DFT results

We ran DFT-HSE06 on γ-caesium lead triiodide (-0.5% biaxial strain in the (001) plane) and found that its volume is 47.2 Å³ per atom. Experimentally, unstrained CsPbI3 (Pnma) has a volume of 44.51 Å³/atom (295 K, diffraction).

We ran DFT-r2SCAN on tetragonal SrRuCuSi₂ (I4̄m2) and found that its volume is 17.7 Å³ per atom.

When trigonal In₃N₂As (P3m1) is calculated with DFT-HSE06, the volume is 19.1 Å³ per atom.

When rhombohedral ScInS₂ (R3̄m) is calculated with MACE-MPA-0+D3(BJ) (machine-learned potential), the volume is 21.8 Å³ per atom.

We ran r²SCAN+D3(BJ) on monoclinic HfTa₂Pt₂S₁₀ (C2/m) (+1.5% biaxial strain in the (100) plane) and found that its volume is 20.5 Å³ per atom.

We ran DFT-r2SCAN on Ga3AlSbAs3 (Amm2) and found that its volume is 24.3 Å³ per atom.

When Pb4Zn2SeTe5 (P3m1) is calculated with DFT-PBEsol, the volume is 28.9 Å³ per atom.

We ran DFT-r2SCAN on half-Heusler TaIrSn and found that its volume is 19.8 Å³ per atom.